DFT results

| compound | space group | case | functional | remark | result | experiment |
|---|---|---|---|---|---|---|
| CaMgS2 | R-3m, No. 166 | Li-for-Mg substitution | r²SCAN, against HSE06's band edges | - | donor level below the CBM 3.80 eV; EA − EV 0.29 eV; ionisation energy of the defect's deepest level with respect to the closer band edge 0.29 eV | - |
| (Li, Al)-codoped ZnTe (10^20.4 and 10^20.2 cm⁻³, respectively) grown at 1000 °C and an anion share of 0.8 | - | - | VASP (PBEsol with hybrid band edges) | - | acceptor level EA 0.0447 eV; log₁₀(solubility/cm⁻³) 21.12; chemical potential excess over saturation -0.148 eV | - |
| CsBi2F7 | Immm, No. 71 | - | r2SCAN meta-GGA | - | EST(h⁺) 0.78 eV; separation between the STH level and the top of the valence band 2.11 eV; energy barrier for small-polaron hopping of holes 0.26 eV | - |
| CuPdO2 | Pmmm | (101) surface | r2SCAN meta-GGA | - | work function φ 5.43 eV | - |
| gallium-doped germanium grown at 650 °C with a dopant concentration of 10^20 cm⁻³ | - | - | VASP (PBEsol with hybrid band edges) | in holes, at the solubility limit | common logarithm of the doping limit per cubic centimetre 20.44 | - |
| Nb5Sb4 | I4/m, No. 87 | - | r2SCAN meta-GGA | - | volumetric mass density 8.18 g cm⁻³; energy relative to competing phases -24 meV/atom; atomisation energy per atom 5.07 eV atom⁻¹; D(EF) 0.46 per eV per atom | density 8.17 g/cm³ |
| TaReO6 | R3, No. 146 | - | r2SCAN meta-GGA | - | volumetric mass density 7.12 g cm⁻³; energy relative to competing phases 17 meV/atom; atomisation energy per atom 6.33 eV atom⁻¹ | - |
| CsI3 | R-3m | - | HSE06 hybrid DFT | - | calculated electronic band gap 2.42 eV | CsI3 (Pnma): band gap 1.79 eV (single crystal) |